{"formula": "Be2CdZn2S5", "sg": "R3m", "case": "+3% biaxial strain in the (11-20) plane", "xc": "HSE", "theoretical bandgap energy [eV]": 2.80}
{"formula": "Zr2ZnIn", "sg": "Pmmm", "xc": "LDA", "cell volume per atom [Å^3/atom]": 19.0}
{"formula": "Ba4CaTe5", "sg": "I4/mmm", "case": "+1.6% biaxial strain in the (110) plane", "xc": "GGA-PBEsol", "cell volume per atom [Å^3/atom]": 41.1}
{"formula": "InB3P2Sb2", "sg": "C2", "xc": "GGA-PBEsol", "lowest zone-center optical phonon frequency (negative if imaginary) [cm⁻¹]": 92.56}
{"formula": "CsCl-type CoSi", "sg": "Pm-3m", "xc": "PBEsol+DMFT", "largest local d moment surviving at long times in the paramagnet [μB]": 0.263, "maximum short-time (τ = 0) d-shell moment [μB]": 1.314, "quasiparticle mass renormalisation": 1.445}
{"formula": "AgScPbO4", "sg": "I-4", "xc": "GGA-PBEsol", "remark": "doubtful: it relaxed to a cell whose proportions differ from the given one's by over 8%", "ΔHf [eV/atom]": -1.40}
{"formula": "BaSeI", "sg": "Immm", "xc": "GGA-PBEsol", "lowest zone-center optical phonon frequency (negative if imaginary) [cm⁻¹]": 37.17, "one-third of the trace of the high-frequency dielectric tensor": 4.358, "isotropically averaged refractive index n(λ → ∞)": 2.088}
{"formula": "NbNi6Ga", "sg": "P-6m2", "xc": "r²SCAN", "ΔHf [eV/atom]": -0.23}
{"formula": "ordered Sc0.5In0.25Al0.25N", "sg": "P3m1", "xc": "HSE", "theoretical bandgap energy [eV]": 2.86}
{"formula": "Ba4PbTeSe4", "sg": "I4/m", "xc": "PET-OMAD-S (machine-learned potential)", "elastic stiffness c44 [GPa]": 12.16, "polycrystalline Poisson's ratio ν (Hill average)": 0.280, "vL (polycrystal) [km s⁻¹]": 3.365, "transverse wave speed cT in a polycrystalline solid [km s⁻¹]": 1.861, "Debye temperature ΘD from the average sound velocity [K]": 188.3}
{"formula": "HfTaIn4", "sg": "P4/mmm", "case": "+2% biaxial strain in the (001) plane", "xc": "r²SCAN-L", "cell volume per atom [Å^3/atom]": 23.3}
{"formula": "Cs2SnBrCl3I2", "sg": "Fmm2", "xc": "r²SCAN", "cell volume per atom [Å^3/atom]": 37.8}
{"formula": "Ca2SbF", "sg": "Pmmn", "xc": "WC", "ΔHf [eV/atom]": -2.21}
{"formula": "Sc2OS", "sg": "R-3m", "xc": "r²SCAN-L", "cell volume per atom [Å^3/atom]": 14.2}
{"formula": "ordered Mg0.5Zn0.5O", "sg": "P63mc", "case": "at 6 GPa", "xc": "rigid-ion Morse (force field)", "cell volume per atom [Å^3/atom]": 11.4}
{"formula": "AgCuCdSiSe4", "sg": "I-4", "case": "+2.4% uniaxial strain along [110]", "xc": "GGA-PBEsol", "remark": "without LO-TO splitting", "top zone-centre optical mode [cm⁻¹]": 387}
{"formula": "ordered Zr0.5Ti0.5CoCuIn", "sg": "P-4m2", "case": "+0.8% biaxial strain in the (110) plane", "xc": "r²SCAN", "cell volume per atom [Å^3/atom]": 15.1}
{"formula": "Ti4InC2S", "sg": "P-6m2", "xc": "SevenNet-l3i5 (machine-learned potential)", "GH [GPa]": 74.94, "Young's modulus (Voigt–Reuss–Hill average) [GPa]": 192.2, "elastic stiffness c11 [GPa]": 262.4, "elastic stiffness c12 [GPa]": 97.65, "elastic stiffness c13 [GPa]": 88.98, "elastic stiffness c33 [GPa]": 250.2}
{"formula": "LaZnPO", "sg": "R-3m", "xc": "HSE03", "elastic stiffness c13 [GPa]": 52.33, "elastic stiffness c33 [GPa]": 170.4, "elastic stiffness c44 [GPa]": 51.68, "polycrystalline Poisson's ratio ν (Hill average)": 0.258, "vL (polycrystal) [km s⁻¹]": 5.512, "transverse wave speed cT in a polycrystalline solid [km s⁻¹]": 3.148}
{"formula": "Y2Cu3Zn", "sg": "R-3m", "xc": "MACE-MPA-0 (machine-learned potential)", "lowest zone-center optical phonon frequency (negative if imaginary) [cm⁻¹]": 82.69}
{"formula": "PbBiO2F", "sg": "P21/m", "xc": "r²SCAN", "total (electronic + ionic) dielectric constant": 27.1}
{"formula": "VCo2Zn", "sg": "P4/mmm", "case": "+4.5% shear strain between [110] and [001]", "xc": "PET-OMat-S (machine-learned potential)", "E_strain [meV per atom]": 6.686, "shear component of the stress tensor [GPa]": 4.017}
{"formula": "CaC2N2Se2", "sg": "C2/c", "case": "+1.2% uniaxial strain along [010]", "xc": "optPBE-vdW", "theoretical minimum direct band gap [eV]": 3.005}
{"formula": "rock-salt scandium(III) nitride", "case": "+4.5% uniaxial strain along [111]", "xc": "PET-MAD-S 1.6 (machine-learned potential)", "remark": "without LO-TO splitting", "top zone-centre optical mode [cm⁻¹]": 328, "measured": "ScN (Fm-3m): highest zone-centre phonon 340.7 cm⁻¹ (film, spectroscopic ellipsometry)"}
{"formula": "AgPt3Cu2Al2", "sg": "Fmmm", "xc": "PET-MAD-S 1.6 (machine-learned potential)", "GH [GPa]": 65.97, "Young's modulus (Voigt–Reuss–Hill average) [GPa]": 175.0, "highest Γ-point phonon frequency of the simulation cell [cm⁻¹]": 282.2, "polycrystalline Poisson's ratio ν (Hill average)": 0.326, "vL (polycrystal) [km s⁻¹]": 4.462, "transverse wave speed cT in a polycrystalline solid [km s⁻¹]": 2.265}
{"formula": "SrHSI", "sg": "P63mc", "case": "on the lattice of SrHSBr", "xc": "PET-OMat-S (machine-learned potential)", "lowest zone-center optical phonon frequency (negative if imaginary) [cm⁻¹]": 22.41}
{"formula": "Bi2In2SO5", "sg": "P1", "xc": "r²SCAN+D3(BJ)", "effective mass of electrons [mₑ]": 0.47}
{"formula": "MnCo4Ga3", "sg": "R-3m", "case": "-2.4% biaxial strain in the (0001) plane", "xc": "GGA-PBEsol", "cell volume per atom [Å^3/atom]": 11.0}
{"formula": "Cs3TaO2S2", "sg": "Imm2", "case": "at 1 GPa", "xc": "DSH", "theoretical minimum direct band gap [eV]": 5.738}
{"formula": "B2Al2PAs3", "sg": "Cm", "xc": "r²SCAN", "remark": "doubtful", "total (electronic + ionic) dielectric constant": 10.5}
{"formula": "TiRuRhSn", "sg": "F-43m", "xc": "GGA-PBEsol", "remark": "doubtful: the cell is unstable against strain in DFT", "elastic stiffness c11 [GPa]": 139.3, "elastic stiffness c12 [GPa]": 250.0, "elastic stiffness c44 [GPa]": 63.26}
{"formula": "Hf3Ag2AuZn6", "sg": "Immm", "xc": "GGA-PBEsol", "vL (polycrystal) [km s⁻¹]": 3.917, "transverse wave speed cT in a polycrystalline solid [km s⁻¹]": 1.803, "Debye temperature ΘD from the average sound velocity [K]": 240.1}